{"compound": "WMo2Si6 (001) surface", "space_group": "C222", "system": "6.5 Å film", "method": "DFT (PBE)", "calculated VBM–CBM gap [eV]": 0.0}
{"compound": "BaSrHfPbO6", "space_group": "Pmmm", "method": "DFT (PBE)", "calculated VBM–CBM gap [eV]": 1.8}
{"compound": "ordered RbBr0.5I0.5", "space_group": "P4/mmm", "method": "HSE06@PBE", "calculated VBM–CBM gap [eV]": 4.4}
{"compound": "ZB InP", "method": "HSEsol", "calculated VBM–CBM gap [eV]": 1.2, "measured": "band gap 1.35 eV (300 K)"}
{"compound": "ordered Mg0.5Cd0.5S", "system": "film, in (11-20) orientation,, about 8 Å thick ({110} on the underlying cubic axes), with Se for the outermost S", "method": "DFT (r2SCAN)", "calculated VBM–CBM gap [eV]": 2.5}
{"compound": "ordered SnSe0.5Te0.5 (11-20) surface", "space_group": "R-3m", "system": "10.8 Å film", "method": "DFT (PBE)", "calculated VBM–CBM gap [eV]": 0.0}
{"compound": "NbS", "space_group": "P-6m2", "method": "DFT (r2SCAN)", "calculated VBM–CBM gap [eV]": 0.0}
{"compound": "cubic K2PtBr6 (111) surface", "space_group": "Fm-3m", "system": "17.3 Å film", "method": "HSE06@PBE", "calculated VBM–CBM gap [eV]": 2.2}
{"compound": "ordered MoS1.5Se0.5", "space_group": "P21/m", "system": "freestanding sheet, 1 layer", "method": "HSE06@PBE", "calculated VBM–CBM gap [eV]": 2.3, "measured": "MoS1.5Se0.5 (alloy, P63/mmc): optical gap 1.79 eV (1 layer, photoluminescence)"}
{"compound": "WS2", "space_group": "P63/mmc", "system": "freestanding sheet, 3 layers", "method": "hybrid DFT (HSE06)", "calculated VBM–CBM gap [eV]": 1.7, "measured": "WS2 (monolayer 1H, P63/mmc): optical gap 2.1 eV (monolayer, 78 K, photoluminescence)"}
{"compound": "wurtzite AlP (10-10) surface", "system": "10.0 Å film", "method": "PBE+D3(BJ)", "calculated VBM–CBM gap [eV]": 1.8, "measured": "bulk AlP (F-43m): band gap 2.43 eV"}
{"compound": "ordered Cs0.5Na0.5Cl (11-20) surface", "space_group": "R-3m", "system": "4.4 Å film", "method": "DFT (PBE)", "calculated VBM–CBM gap [eV]": 4.5}